First-principles data

At the GGA-PBEsol level, AsCdP (C2) (on the lattice of CdSbP) (remark: doubtful: the gap is so narrow that the bands may be inverted) shows a harmonic average of the effective mass of holes over crystal directions of 0.646 m_0.
According to r2SCAN-L, C4HfSiTi2 (P3m1) has a harmonic average of the effective mass of holes over crystal directions of 1.213 m_0.
At the SOGGA11 level, V2Co3Ni (C2) shows a formation energy per atom of -0.1 eV atom⁻¹.
According to HSE, lutetium bismuth oxide (Lu2BiO2) (I4/mmm) has a lowest zone-center optical phonon frequency (negative if imaginary) of 48.89 cm⁻¹.
According to r²SCAN, α-bismuth(III) fluoride has a theoretical smallest direct gap of 4.917 eV.
At the DFT-LDA level, Hf2TaS5Te (P3m1) (+0.8% biaxial strain in the (0001) plane) shows a theoretical energy band gap of 0.0 eV.
According to HSE, scandium gallium aluminum nitride (Sc3GaAl3N7) (R3m) (+2% uniaxial strain along [1-100], other dimensions held) has a theoretical energy band gap of 2.2 eV.
According to r²SCAN, ordered Hf0.75Ti0.25O2 (Cmmm) has a formation energy per atom of -3.5 eV atom⁻¹.
According to r²SCAN, Pd3PtNi6 (Pm) (Pm order with 54% unlike pairs) has a density of states N(E) averaged over approximately EF ± 0.4 eV of 0.888 states/eV per atom, a spin polarisation near the Fermi level of -65.31 % and a highest spin magnetic moment among all atomic sites of 1.010 μ_B.
According to HSE, intermetallic Cu5Zn4In (P4/mmm) has a lowest zone-center optical phonon frequency (negative if imaginary) of 57.46 cm⁻¹.
According to MS2, B11 TiAu (P4/nmm) has a density of states N(E) averaged over approximately EF ± 0.2 eV of 0.525 states/eV per atom and an average vF of 4.262 10⁵ m/s.
According to HSE, Cd6Pb2SSe7 (Cm) (on the lattice of Pb2Sn6Se7S) has a theoretical energy band gap of 1.4 eV.
At the HSE level, Zn2Bi2O7 (C2/m) (on the lattice of Zn2V2O7) shows a theoretical smallest direct gap of 1.523 eV.
At the r²SCAN level, intermetallic FeAlPb (I4mm) (remark: doubtful: two programs disagree under PBEsol) shows a density of states N(E) averaged over approximately EF ± 0.2 eV of 0.546 states/eV per atom, an average vF of 5.181 10⁵ m/s, a spin polarisation near the Fermi level of -37.75 %, a GH of 14.35 GPa, a Young's modulus (Voigt–Reuss–Hill average) of 39.71 GPa and an elastic constant C11 of 89.80 GPa.
At the HSE level, ε-iron monosilicide (P213) (+3% uniaxial strain along [110], other dimensions held) shows a theoretical energy band gap of 1.4 eV. When unstrained FeSi (P213) is measured, the band gap is 0.06 eV (electrical transport).
At the HSE level, magnesium cadmium zinc telluride (Mg2CdZn2Te5) (I-4m2) shows a theoretical energy band gap of 2.2 eV.
At the GGA-PBEsol level, CdIn2Se4 (cadmium indium selenide) (P-42m) shows an average volume per atom of 28 Å3/atom.
At the revTPSS level, ordered Hf0.5Zr0.5N (R-3m) shows a density of states N(E) averaged over approximately EF ± 0.2 eV of 0.313 states/eV per atom and an average vF of 8.334 10⁵ m/s.
According to PET-OMat-S (machine-learned potential), intermetallic BaSr4La (Amm2) has a lowest zone-center optical phonon frequency (negative if imaginary) of 36.48 cm⁻¹.
According to GGA-PBEsol, C5NbSi4 (R3m) has a formation energy per atom of -0.1 eV atom⁻¹.
According to HSE, Ag2Se (P-3m1) has a density of states N(E) averaged over approximately EF ± 0.2 eV of 0.078 states/eV per atom.
At the HSE level, intermetallic FePd3Au (Cmcm) shows a density of states N(E) averaged over approximately EF ± 0.2 eV of 0.314 states/eV per atom, a spin polarisation near the Fermi level of -31.55 % and a highest spin magnetic moment among all atomic sites of 3.830 μ_B.
According to r²SCAN, cobalt nickel germanide (Co6NiGe4) (P3m1) has a density of states N(E) averaged over approximately EF ± 0.4 eV of 0.711 states/eV per atom, a spin polarisation near the Fermi level of -42.08 % and a highest spin magnetic moment among all atomic sites of 1.987 μ_B.
According to r²SCAN, NaLaTi2O6 (sodium lanthanum titanate) (P4/mmm) (+2% biaxial strain in the (100) plane, other dimensions held) (remark: doubtful) has a harmonic average of the effective mass of holes over crystal directions of 1.242 m_0.
According to WC, PbSb2O6 (lead metaantimonate) (P-31m) (at 5 GPa) has a theoretical energy band gap of 1.6 eV. When PbSb2O6 (P-31m) at ambient pressure is measured, the band gap is 3.54 eV (powder, UV-vis diffuse reflectance).
At the r²SCAN level, magnesium cobalt nickel oxide (MgCoNi3O8) (R-3m) (+3% biaxial strain in the (11-20) plane) shows a density of states N(E) averaged over approximately EF ± 0.4 eV of 0.643 states/eV per atom, an energy difference ΔE with respect to the unstrained lattice of 12.77 meV/atom and an average in-plane stress (tensile positive) of 6.522 GPa.
According to GGA-PBEsol, intermetallic Nb10PdPt (C2/m) has a bulk modulus of 200 GPa.
According to HSE, erbium zirconium oxide (Er2Zr2O7) (C2/m) has a net magnetic moment μ of 0.5 μ_B/atom.
According to SCAN, ordered Ga0.8Al0.2As (I-4) (+0.5% biaxial strain in the (001) plane) has a theoretical smallest direct gap of 1.050 eV. In experiments on Ga0.8Al0.2As (alloy, F-43m), the band gap is 1.7 eV (film, host layers of quantum well solar cell).
At the HSE level, indium zirconium chloride (In2ZrCl6) (P-31m) shows a theoretical energy band gap of 3.0 eV.
At the GGA-PBEsol level, intermetallic NbPd2 (Immm) shows a density of states N(E) averaged over approximately EF ± 0.2 eV of 0.612 states/eV per atom, an average vF of 5.558 10⁵ m/s, a GH of 88.36 GPa, a Young's modulus (Voigt–Reuss–Hill average) of 234.1 GPa, a Poisson's ratio (Voigt–Reuss–Hill average) of 0.325 and an isotropic aggregate VP of 5.535 km s⁻¹.
At the SCAN+rVV10 level, CSe2 (carbon diselenide) (Pbcn) shows a harmonic average of the effective mass of holes over crystal directions of 0.953 m_0.